Computed values

Crystal; Space group; experimental value; Method; Lowest optical phonon at the zone centre (negative if imaginary) [cm⁻¹]; Mean electronic relative permittivity; Long-wavelength refractive index (mean over directions); Birefringence (extraordinary less ordinary index)
rutile GeO2; P42/mnm, no. 136; "electronic permittivity 4.1 (in the basal plane), refractive index 2.016 (crystalline, 6-coordinated Ge, at 589 nm, mean over crystal directions if anisotropic); GeO2 (hexagonal, P3121): size of the birefringence 0.04"; r2SCAN meta-GGA; 166.5; 4.008; 2.002; 0.081